Computed values

Formula  Space group  System  Method  Length of lattice vector a [Å]  Lattice constant c [Å]  Volumetric mass density [g/cm3]  Mean nearest-neighbour distance [Å]  Shortest Ga–neighbor distance in the first coordination shell [Å]  Longest Ga–neighbour distance in the first coordination sphere [Å]  experiment
wurtzite GaP  P63mc  +0.5% uniaxial strain along [1-100]  GGA-PBEsol  3.844  6.311  4.155  2.352  2.352  2.362  GaP (P63mc): a = 3.839, c = 6.34 Å (nanostructure, powder X-ray diffraction); unstrained GaP (cubic -43m, F-43m): density = 4130 kg/m³